zirconium nickel tin half-Heusler / r2SCAN+D3 / calculated minimum direct band gap 1.16 eV; vs lab value: smallest direct gap = 1.0 eV (half-Heusler, single crystal, optical reflectivity with Kramers-Kronig analysis)
Cs2HgCl4 (Pnma) / vdW-DF3-opt2 / incompressibility 13 GPa
chalcopyrite CdGeP2 (I-42d), on the r2SCAN structure / evGW0 / calculated VBM–CBM gap 1.73 eV; vs lab value: band gap = 1.72 eV (chalcopyrite)
VAlTe2O8 (P21/c) / r2SCAN+rVV10 / a-axis lattice constant 7.846 Å / length of lattice vector b 4.800 Å / c-axis lattice parameter 17.574 Å / unit-cell angle β 113.23 degrees; vs lab value: a = 7.935 Å (298 K, X-ray diffraction, on the paper's own axes)
GaDy4SbS9 (Aea2) / revPBE / cell volume per atom 22.9 A^3/atom; vs lab value: volume = 21.73 Å³/atom (293 K, diffraction)
silver molybdate (Ag2MoO4) (Fd-3m), geometry: r2SCAN / PBEsol-1/2 / calculated minimum direct band gap 3.82 eV; vs lab value: optical gap = 3.38 eV (the highest of five samples, the lowest being 3.30 eV, at an unstated temperature, by diffuse reflectance, on a powder)
titanium tin carbide MAX phase / SCAN / isotropic modulus of rigidity 102 GPa / aggregate Young's modulus 250 GPa / orientation-averaged Poisson's ratio 0.222 / C11 286 GPa / C12 90.0 GPa / C13 79.0 GPa; vs lab value: shear modulus = 83.9 GPa, Young's modulus = 207.4 GPa, Poisson's ratio = 0.24
GdK3F6 (P21/c) / revPBE / cell volume per atom 21.3 A^3/atom
CsCl-type nitinol / r2SCAN+D3 / a-axis lattice constant 2.970 Å; vs lab value: a = 3.013 Å (CsCl type (B2))
berthierite (FeSb2S4) / DFT (LDA) / longitudinal sound speed 4.58 km/s / speed of sound (shear) 2.51 km/s / T_Debye 313 K; vs lab value: Debye temperature = 247 K (orthorhombic berthierite, ceramic, calorimetric, heat capacity below 6 K)
potassium tetraborate (K2B4O7) (P-1) / DFT-HSE06 / a-axis lattice constant 6.507 Å / length of lattice vector b 9.698 Å / c-axis lattice parameter 10.431 Å / unit-cell parameter α 89.20 degrees / unit-cell angle β 77.40 degrees / γ 78.91 degrees
ytterbium arsenide (YbAs) (Fm-3m) / r2SCAN-L / ΔEf -1.30 eV per atom; vs lab value: formation enthalpy = -61.8 kcal/mol, or -1.34 eV/atom (NaCl structure)
rock-salt cerium monosulfide / B3LYP / cell volume per atom 25.4 A^3/atom; vs lab value: volume = 24.11 Å³/atom (diffraction)
Li2MoO3(TeO3) (P21/c) / DFT-HSE06 / cell volume per atom 12.3 A^3/atom; vs lab value: volume = 12.17 Å³/atom (293 K, diffraction)
beta-gallium(II) sulfide (P63/mmc) / r2SCAN+rVV10 / longitudinal sound speed 4.13 km/s / speed of sound (shear) 2.41 km/s / T_Debye 259 K; vs lab value: Debye temperature = 215 K (hexagonal)
chrysoberyl (beryllium aluminate) / revPBE / isotropic modulus of rigidity 140 GPa / aggregate Young's modulus 343 GPa / orientation-averaged Poisson's ratio 0.221 / C11 385 GPa / C12 111 GPa / C13 92.1 GPa; vs lab value: shear modulus = 160 GPa (chrysoberyl, single crystal, 298 K, isotropic average), Young's modulus = 446 GPa, Poisson's ratio = 0.3